vdW-DF-cx gives cubic AlVRh2 (Fm-3m, no. 225) a density of states within about 0.2 eV of the Fermi energy of 1.340 states/eV per atom, an average electron speed at the Fermi level of 1.815 10⁵ m/s, a spin polarisation near the Fermi level of 61.47 % and a largest local spin magnetic moment μ_spin of 1.129 Bohr magnetons.
DFT-r2SCAN predicts that trigonal GaVMoC (P-3m1, no. 164) has an average volume per atom of 12.5 Å³/atom.
PET-OMat-S (machine-learned potential) gives inverse Heusler CoFe2Ge ([001] axis strained uniaxially by +1%) an E_strain of 0.481 meV atom⁻¹ and a uniaxial stress (+ tensile, − compressive) of 1.305 GPa.
DFT-r2SCAN gives cubic MnCrVGe (F-43m, no. 216) ([110] axis strained uniaxially by -2.4%) (remark: doubtful) a net spin moment of 0.50 μB/atom.
DFT-r2SCAN predicts that tetragonal Cr3Ti2Sc (P4/mmm, no. 123) (remark: not the ground state) has a density of states within about 0.2 eV of the Fermi energy of 0.890 states/eV per atom, a spin polarisation near the Fermi level of -78.13 % and a largest local spin magnetic moment μ_spin of 2.359 Bohr magnetons.
GW (G0W0@r2SCAN) predicts that Pb7SnS6Se2 (C2/m) (-1.5% biaxial strain in the (100) plane) has a calculated direct gap Eg,dir of 0.428 eV.
MS0 gives rhombohedral Al4N3P (R3m, no. 160) an average volume per atom of 12.5 Å³/atom.
CHGNet 0.3.0 (machine-learned potential) gives LuCoGaO4 (Cm) (at 12 GPa) an average volume per atom of 11.3 Å³/atom.
DFT-HSE06 gives rhombohedral BiCrTe2 (R-3m, no. 166) (under an applied pressure of 3 GPa) a net spin moment of 0.00 μB/atom.
vdW-DF-C09 predicts that trigonal GeTiS2Te2 (P-3m1, no. 164) has an average volume per atom of 22.2 Å³/atom.
MACE-MPA-0 (machine-learned potential) gives monoclinic RuVHf4N4 (Cm, no. 8) a ΔEf of -1.31 eV per atom.
MACE-MPA-0 (machine-learned potential) predicts that rhombohedral Al2Co5Zr (R-3m, no. 166) has a bulk modulus K of 196 GPa.
PET-OMat-S (machine-learned potential) gives trigonal WTi2Si3C6 (P3m1, no. 156) a c44 of 40.16 GPa, a Hill-averaged Poisson ratio of 0.334, a polycrystalline longitudinal elastic wave velocity vl of 7.419 km s⁻¹, a vt (polycrystal) of 3.707 km s⁻¹ and a Debye temperature from elastic constants of 543.3 K.
DFT-PBEsol gives tetragonal Ni2TaCd (P4/mmm, no. 123) (remark: without LO-TO splitting) a top zone-centre optical mode of 216 cm^-1.
rev-vdW-DF2 predicts that orthorhombic ordered ZrNBr0.25Cl0.25I0.5 (Ama2, no. 40) has a ΔEf of -1.79 eV per atom.
DFT-HSE06 predicts that hexagonal CuTmGe (P6_3mc, no. 186) ([11-20] axis strained uniaxially by +1.2%) has a calculated VBM–CBM gap of 0.00 eV.
PET-OMat-S+D3(BJ) (machine-learned potential) gives tetragonal Sr2Ca2AsBiO (I4mm, no. 107) (+1.5% isotropic strain within the (110) plane) an E_strain of 4.041 meV atom⁻¹ and an average in-plane stress (tensile positive) of 1.589 GPa.
DFT-PBEsol predicts that tetragonal AgNi2Fe (P4/mmm, no. 123) has an orbital moment of the most magnetic element of 0.056 Bohr magnetons.
DD-r2SCANH+SOC predicts that alpha-sodium monouranate ([010], [100] shear strain component = +1.5%) has a calculated direct gap Eg,dir of 4.865 eV.
PBEsol+DMFT gives LuVPO (Pmma) a highest long-lived on-site d-electron moment in the paramagnetic (PM) phase of 2.819 Bohr magnetons and a largest instantaneous d-shell magnetic moment of 2.999 Bohr magnetons.
SevenNet-0 (machine-learned potential) gives TiAg2Al (Fm-3m) (remark: without LO-TO splitting) a top zone-centre optical mode of 199 cm^-1.
PBEsol+SOC predicts that monoclinic Pt3Fe5Mn2 (P2/m, no. 10) (remark: doubtful) has a net spin moment of 0.85 μB/atom.
BLYP gives monoclinic Ga6Hg2CdHf3 (C2/m, no. 12) (under an applied pressure of 12 GPa) a calculated VBM–CBM gap of 0.00 eV.
DFT-PBEsol predicts that fcc tungsten has a density of states within about 0.2 eV of the Fermi energy of 1.287 states/eV per atom and an average electron speed at the Fermi level of 4.751 10⁵ m/s.
PBEsol+D3 predicts that Pb2Zn2S3Se (R3m) (remark: doubtful: it includes the strain energy of another functional's geometry) has a ΔEf of -0.62 eV per atom.
DFT-HSE06 predicts that KBaP (F-43m) (+2.4% biaxial strain in the (110) plane) has a calculated direct gap Eg,dir of 1.945 eV, a directional harmonic mean hole mass ⟨1/mh*⟩⁻¹ of 1.271 m₀, an E_strain of 5.596 meV atom⁻¹ and an average in-plane stress (tensile positive) of 1.026 GPa.
rev-vdW-DF2 predicts that Ac2SiI2 (P-3m1) (+2% biaxial strain in the (0001) plane, other dimensions held) has a me* of 0.33 m₀.
DFT (LDA) gives titanite-type CaGe2O5 (C2/c, no. 15) a me* of 0.34 m₀.
DFT-r2SCAN predicts that tetragonal Hf2La2O5Se2 (I4/mmm, no. 139) (+1.5% isotropic strain within the (001) plane) has an average volume per atom of 18.7 Å³/atom.
DFT-HSE06 predicts that orthorhombic CoIr5Ta2 (Amm2, no. 38) (+1% isotropic strain within the (001) plane) has a calculated VBM–CBM gap of 0.00 eV.
SevenNet-0 (machine-learned potential) gives orthorhombic Ni3FeMn4 (Pmmm, no. 47) ([010] axis strained uniaxially by +2%) an average volume per atom of 12.2 Å³/atom.
Measurements on unstrained RhTeCl (C2/m) find a band gap of 0.7 eV (295 K, transmission EELS excitation onset). HSE06+D3 predicts that monoclinic RhTeCl (C2/m, no. 12) ([001], [010] shear strain component = +1.2%) has a calculated direct gap Eg,dir of 1.790 eV, a directional harmonic mean hole mass ⟨1/mh*⟩⁻¹ of 1.458 m₀, an E_strain of 0.339 meV atom⁻¹ and a τ_shear of 0.385 GPa.